In experiments on C3H20Cl2N2O5Pt (P-1) at ambient pressure, the volume is 9.32 Å³/atom (150 K, diffraction). C3H20Cl2N2O5Pt (P-1) (at 1.5 GPa) was studied in HSE06+D3(BJ), where its volume equals 8 Å³/atom.

orthorhombic Cu3Pt9Al4 (Amm2) was studied in r2SCAN meta-GGA, where its volume equals 14 Å³/atom.

Within DFT (PBEsol), cubic TiV2Mo (Fm-3m) is found to have a volume of 14 Å³/atom.

Within DFT (PBEsol), Ti5Mo4Cu (P4/mmm) is found to have a volume of 15 Å³/atom.

Within optB88-vdW, tetragonal Ca3PClBr2 (P4/mmm) is found to have a volume of 28 Å³/atom.

Measurements on NaF2H (R-3m) find a volume of 11.98 Å³/atom (diffraction). rhombohedral NaF2H (R-3m) was studied in DFT (PBEsol), where its volume equals 12 Å³/atom.

Within PET-MAD-S 1.6 (machine-learned potential), rhombohedral Na2AgTlF6 (R3) (biaxial ε_∥ = -1%, (11-20) plane) is found to have a volume of 15 Å³/atom.

orthorhombic Ta2W6NbCr (Amm2) was studied in MACE-MPA-0 (machine-learned potential), where its volume equals 16 Å³/atom.

Within DFT (PBEsol), rhombohedral Fe2AsBr (R3m) (remark: not the ground state) is found to have a volume of 17 Å³/atom.

hexagonal Hf2InP (P63/mmc) (biaxial ε_∥ = +0.75%, (0001) plane) was studied in r2SCAN meta-GGA, where its volume equals 21 Å³/atom.

Within rev-vdW-DF2, orthorhombic GeC (germanium carbide) (Imm2) is found to have a volume of 16 Å³/atom.

Experiment gives C28H30O2S2 (P-1) a volume of 9.95 Å³/atom (293 K, diffraction). triclinic C28H30O2S2 (P-1) was studied in rVV10, where its volume equals 9 Å³/atom.

As measured, Mg2FeH6 (Fm-3m) has a volume of 7.38 Å³/atom (diffraction). cubic Mg2FeH6 (magnesium iron hexahydride) (Fm-3m) was studied in WC, where its volume equals 7 Å³/atom.

tetragonal Cs2ScI5 (P4/mmm) was studied in LAK, where its volume equals 51 Å³/atom.

Within PET-OMat-S (machine-learned potential), tetragonal Hf3ScAs2 (P-4m2) is found to have a volume of 19 Å³/atom.

Within PET-OMat-S (machine-learned potential), ZrFe2Sn (Fm-3m) is found to have a volume of 15 Å³/atom.

Within r2SCAN meta-GGA, tetragonal SrRhHgGa2 (P4/mmm) is found to have a volume of 24 Å³/atom.

triclinic C12H4Cl4Se2S4 (P-1) was studied in r²SCAN+rVV10, where its volume equals 16 Å³/atom.

As measured, Ba2OTe (P4/nmm) has a volume of 31.49 Å³/atom (200 K, diffraction). Within GAM, Ba2OTe (P4/nmm) is found to have a volume of 34 Å³/atom.

Within r²SCAN+D3(BJ), triclinic SnAu2F8 (P-1) is found to have a volume of 14 Å³/atom.

Within r2SCAN meta-GGA, orthorhombic BaYLiSSe2 (Cmcm) is found to have a volume of 25 Å³/atom.

tetragonal Ag12Bi3Sn (P4/mmm) was studied in r²SCAN+D3(BJ), where its volume equals 20 Å³/atom.

Within rVV10, C4H20Cl6Ir2O6 (P-1) (-0.8% biaxial strain in the (001) plane) is found to have a volume of 11 Å³/atom.

Within rSCAN, cubic Ba3GeO (Pm-3m) is found to have a volume of 31 Å³/atom.

Within DFT (PBEsol), tetragonal YFe2CoC (P4/mmm) is found to have a volume of 12 Å³/atom.

Within DFT (PBEsol), MnFe2Ni (P4/mmm) (-0.8% biaxial strain in the (001) plane) (remark: doubtful) is found to have a volume of 10 Å³/atom.

Within HISS, monoclinic Zr2W2N3 (C2/m) (-1.6% uniaxial strain parallel to [100]) is found to have a volume of 12 Å³/atom.

Within rVV10, GeH3Cl (Cmc21) is found to have a volume of 15 Å³/atom.

Within vdW-DF-cx, Mg6SnO8 (Fm-3m) is found to have a volume of 11 Å³/atom.

Within MACE-MPA-0 (machine-learned potential), Rb2Al2Se3S (P1) (at 2 GPa) is found to have a volume of 29 Å³/atom.

When ZnSe (F-43m) is measured, the volume is 22.55 Å³/atom (diffraction). hexagonal ZnSe (zinc(II) selenide) (P63/mmc) was studied in r2SCAN meta-GGA, where its volume equals 19 Å³/atom.

rhombohedral Mg2Ti3GaO8 (R-3m) was studied in DFT (PBEsol) (remark: doubtful), where its volume equals 11 Å³/atom.